rVV10 run on GeS2 (P42/nmc), at 4 GPa finished: mean atomic volume = 20.7 A^3/atom; vs lab value: GeS2 (I-42d) at ambient pressure: volume = 22.88 Å³/atom (diffraction)
BEEF-vdW run on GeHfS2Te2 (P-3m1) finished: mean atomic volume = 25.7 A^3/atom
HSE06+D3 run on C5FeO5 (C2/c) finished: mean atomic volume = 15.9 A^3/atom; vs lab value: volume = 16.01 Å³/atom (diffraction)
GGA-PBEsol run on Pd3Zn2In (P4/mmm) finished: mean atomic volume = 14.9 A^3/atom
MACE-MPA-0 (machine-learned potential) run on Y2ScNi9 (R-3m), at 3 GPa finished: mean atomic volume = 13.9 A^3/atom
LDA+U run on Na2NiO3 (C2/m) finished: mean atomic volume = 9.7 A^3/atom
MACE-MPA-0 (machine-learned potential) run on Mn5Cu (Cmmm) finished: mean atomic volume = 11.9 A^3/atom
GFN1-xTB (tight binding) run on Nb6Cr (C2/m), under biaxial strain of +1% in the (010) plane finished: mean atomic volume = 17.6 A^3/atom
PET-OMat-S (machine-learned potential) run on Co8Fe4AlSi3 (Pm-3m), under biaxial strain of +1.5% in the (001) plane finished: mean atomic volume = 11.3 A^3/atom
PET-OMat-S (machine-learned potential) run on Ag2MnSnS4 (I-4) finished: mean atomic volume = 23.9 A^3/atom
PET-OMat-S (machine-learned potential) run on Ga3N2As (R3) finished: mean atomic volume = 15.3 A^3/atom
r²SCAN run on magnesium metagermanate ilmenite, uniaxially strained by -0.5% along [0001] finished: mean atomic volume = 9.7 A^3/atom; vs lab value: unstrained MgGeO3 (R-3): volume = 9.67 Å³/atom (diffraction)
r²SCAN run on CoAlGe (Pnma) finished: mean atomic volume = 14.2 A^3/atom
rVV10 run on C8H5BrN2O6 (P-1) finished: mean atomic volume = 11.3 A^3/atom
MACE-MPA-0 (machine-learned potential) run on pyrite-type plumbic oxide (Pa-3) finished: mean atomic volume = 13.6 A^3/atom; vs lab value: PbO2 (P42/mnm): volume = 13.88 Å³/atom (diffraction)
r²SCAN+rVV10 run on NiSbSe4 (C2/m), 2 GPa finished: mean atomic volume = 21.4 A^3/atom
GGA-PBEsol run on fluorite hafnium dioxide finished: mean atomic volume = 10.5 A^3/atom; vs lab value: volume = 11.15 Å³/atom (diffraction)
rigid-ion Morse (force field) run on Ba4Zr3O10 (I4/mmm) finished: mean atomic volume = 15.7 A^3/atom
r²SCAN run on Ga4TaNb3O16 (C2), uniaxially strained by -1.2% along [001] finished: mean atomic volume = 10.6 A^3/atom
r²SCAN run on Cu4CoAl5 (P4/mmm) finished: mean atomic volume = 12.6 A^3/atom
r²SCAN run on Ge3AsO4F3 (R3), at 4 GPa finished: mean atomic volume = 14.3 A^3/atom
MACE-MPA-0 (machine-learned potential) run on TaRu2In (Fm-3m) finished: mean atomic volume = 16.1 A^3/atom
r²SCAN run on Y2CoNi4Si3 (P-4m2), 4 GPa finished: mean atomic volume = 14.3 A^3/atom
GGA-PBEsol run on Rh3IrAl4 (P4/mmm), under biaxial strain of +2% in the (110) plane finished: mean atomic volume = 13.5 A^3/atom
r²SCAN run on HfTi3O8 (Cm), under biaxial strain of -2% in the (100) plane finished: mean atomic volume = 11.9 A^3/atom
GGA-PBEsol run on AgSnSb (P3m1), under biaxial strain of +1% in the (0001) plane finished: mean atomic volume = 24.5 A^3/atom
r²SCAN run on LuGa2 (P6/mmm) finished: mean atomic volume = 18.8 A^3/atom
PET-OMAD-S (machine-learned potential) run on WAlS4 (Pmmm) finished: mean atomic volume = 18.4 A^3/atom
GGA-PBEsol run on Cu4In3Sn3 (P3m1) finished: mean atomic volume = 19.8 A^3/atom
MACE-MPA-0 (machine-learned potential) run on LiSc2BiO6 (R3), ordering with R3 symmetry, 25% of pairs unlike finished: mean atomic volume = 12.5 A^3/atom
LDA run on Ti4CdSiC2 (P-6m2) finished: mean atomic volume = 13.2 A^3/atom
N12 run on InGa3P2Sb2 (Cmm2) finished: mean atomic volume = 25.2 A^3/atom